{"formula": "1T-RhTe2", "xc": "rev-vdW-DF2", "volume per atom [Å³/atom]": 24.2, "experiment": "RhTe2 (Pa-3): volume 22.27 Å³/atom (diffraction)"}